Computed values

According to r²SCAN, a phosphorus substitutional on oxygen (P_O) (3-fold site) in M-type GdTaO4 in C2/c, monoclinic (site fraction 1/16) has a computed widest band gap in the vicinity of the Fermi level of 1.236 eV and a computed gap between the highest occupied and lowest unoccupied levels of 0.698 eV.
According to WC, the (101) surface of Ti4NiZn in P4/mmm (11.4 Å film) has an electronic DOS in a window of about ±0.2 eV centered on the Fermi energy of 0.975 states/eV per atom.
At the r²SCAN level, a neutral niobium-on-molybdenum antisite (Nb_Mo) in Nb3Mo3AgAl in R3, rhombohedral (32-atom supercell, referenced to the pure elements) shows a ΔE_f of -0.03 eV.
According to PBEsol, the (001) facet of orthorhombic inverse perovskite Sr3SiO (t_film = 3.5 Å) has a valence band maximum below the vacuum level of 2.48 eV.
At the LDA level, the (010) facet of Bi3InS6 in P21/m, monoclinic (t_film = 6.0 Å) shows a valence band maximum below the vacuum level of 5.69 eV.
At the r²SCAN level, the (10-10) facet of Mg2Tl in P-62m, hexagonal (t_film = 7.0 Å) shows a WF of 3.91 eV.
At the HSE06 level, CoPTe in Pbca, orthorhombic shows an enthalpy of formation of -0.32 eV per atom.
At the r²SCAN level, a nitrogen substitutional on carbon (N_C) (site 3 of 5) in Si6C5Ge in Pm, monoclinic (site fraction 1/10) shows a lattice parameter a of 5.615 Å, a b lattice parameter of 3.153 Å, a lattice parameter c of 7.899 Å, an average nearest-neighbor distance at the 4-coordinate dopant site of 1.958 Å and a change in average atomic volume of -0.712 %.
According to HSE06, S substituting for Se (next to 1 Cd, 2 Hg and 1 Zn) in Cd2HgZn3Se6 in Cm (1 in 18) has a substitutional energy of -0.01 eV.
At the PBEsol+DMFT level, the (001) facet of orthorhombic GdVO3 (t_film = 5.3 Å) (remark: not the ground state) shows a largest local d moment surviving at long times in the paramagnet of 1.876 μ_B and a largest instantaneous d-shell magnetic moment of 2.120 μ_B.
According to HSEsol, the (11-20) facet of LiBaP in P63/mmc, hexagonal (t_film = 6.7 Å) has a valence band maximum below the vacuum level of 3.37 eV.
At the OFR2 level, Ba2CaPd3Bi4 in P-4m2, tetragonal shows an electronic DOS in a window of about ±0.4 eV centered on the Fermi energy of 0.472 states/eV per atom.
According to SCAN+rVV10, S substituting for O (6-fold site) in Li7TaO6 in R3 (1 in 24) (remark: doubtful: it includes the strain energy of another functional's geometry) has a substitutional energy of 3.50 eV.
According to r²SCAN, a tungsten substitutional on tantalum (W_Ta) in TaIrSi in Pnma, orthorhombic (site fraction 1/8) has a lattice parameter a of 6.389 Å, a b lattice parameter of 3.773 Å, a lattice parameter c of 7.265 Å, an average nearest-neighbor distance at the 15-coordinate dopant site of 2.935 Å and a change in average atomic volume of -0.521 %.
According to r2SCAN+D3(BJ)-ATM, the (010) facet of barytocalcite BaCaC2O6 (t_film = 10.4 Å) has a valence band maximum below the vacuum level of 6.28 eV.
According to PBEsol, Ti4CuSi4 in C2/m, monoclinic has an electronic DOS in a window of about ±0.2 eV centered on the Fermi energy of 0.502 states/eV per atom, a shear modulus (VRH average) of 98.10 GPa, a Young's modulus (Voigt–Reuss–Hill average) of 243.6 GPa, a Poisson's ratio (Hill) of 0.241, a polycrystalline longitudinal elastic wave velocity v_l of 7.780 km/s and a transverse elastic wave velocity in the polycrystal of 4.543 km/s.
According to HSE06, the (101) surface of Ta4RhCo in P4/mcc (7.8 Å film) has a computed electronic band gap of 0.00 eV.
At the PBEsol level, Mo2Si in P-31m shows a R(589 nm) of 54.72 %, a refractive index at 589 nm of 4.433, an optical constant k at λ = 589 nm of 3.105, a refractive index at 193 nm of 1.006 and an optical constant k at λ = 193 nm of 2.304.
According to DD-r2SCANH, Ag substituting for Se in β-GaSe in P63/mmc (1 in 16) (remark: doubtful) has a computed widest band gap in the vicinity of the Fermi level of 0.576 eV, a M_tot per cell of 0.500 μ_B and a largest single-site spin moment (m_max) of 0.046 μ_B. Experiment gives undoped GaSe (P63/mmc) a band gap of 2.0 eV.
At the r²SCAN level, the (110) surface of BaSr3Pd in Cmc21 (14.8 Å film) (remark: doubtful: it includes the strain energy of another functional's geometry) shows a surface energy of 0.50 J/m^2.
According to DD-r2SCANH, a tin substitutional on zinc (Sn_Zn) in perovskite ZnGeO3 in Pnma, orthorhombic (site fraction 1/8) has a computed widest band gap in the vicinity of the Fermi level of 2.710 eV and a computed gap between the highest occupied and lowest unoccupied levels of 1.831 eV.
At the HSE06 level, a neutral rhodium monovacancy (V_Rh) (site 3 of 3) in Ca2Rh4Sn3Sb in P-4m2, tetragonal (simulation box of 30 atoms) shows an electronic DOS in a window of about ±0.4 eV centered on the Fermi energy of 0.377 states/eV per atom.
According to LDA, Au3O4 in P21/c, monoclinic has a computed electronic band gap of 0.00 eV.
At the PBEsol level, a silicon substitutional on gallium (Si_Ga) in Ca2Mg3Ga in R-3m, rhombohedral (12.5% Si doping) shows an electronic DOS in a window of about ±0.4 eV centered on the Fermi energy of 0.626 states/eV per atom.
At the PBEsol level, the (100) facet of TaMo10 in C2/m, monoclinic (t_film = 5.6 Å) shows a surface energy of 3.64 J/m^2.
At the r²SCAN level, a (100) film of WCo3 (about 8 Å thick ({0001} on the underlying hexagonal axes)) shows an electronic DOS in a window of about ±0.2 eV centered on the Fermi energy of 0.672 states/eV per atom, a spin polarization near the Fermi level of -19.50 % and a largest single-site spin moment (m_max) of 1.462 μ_B.
According to LDA, the (100) facet of La2NiAl4Ge2 in I4/mmm, tetragonal (t_film = 8.5 Å) has a WF of 3.63 eV.
According to r²SCAN, a neutral Ni-on-Al antisite in Rh2NiAl in P4/mmm (32-atom cell) has an electronic DOS in a window of about ±0.4 eV centered on the Fermi energy of 0.777 states/eV per atom, a spin polarization near the Fermi level of -28.22 %, a M_tot per cell of 16.11 μ_B and a largest single-site spin moment (m_max) of 1.058 μ_B.
According to r²SCAN, a neutral cobalt-on-iridium antisite (Co_Ir) in IrCo2Al4 in R-3m, rhombohedral (simulation box of 28 atoms) has an electronic DOS in a window of about ±0.4 eV centered on the Fermi energy of 0.601 states/eV per atom.
At the r²SCAN level, the (110) surface of FeCo2Ga in Fm-3m (8.0 Å film) shows a surface energy of 2.22 J/m^2.
According to r2SCAN+rVV10, a neutral selenium monovacancy (V_Se) in a sheet of Ni5GaSe2 (simulation box of 32 atoms) has a computed gap between the highest occupied and lowest unoccupied levels of 0.000 eV.
At the SevenNet-0 (machine-learned potential) level, Pb substituting for Sb in Hf6IrSb2 in P31m (1 in 6) shows a substitutional energy of 1.08 eV.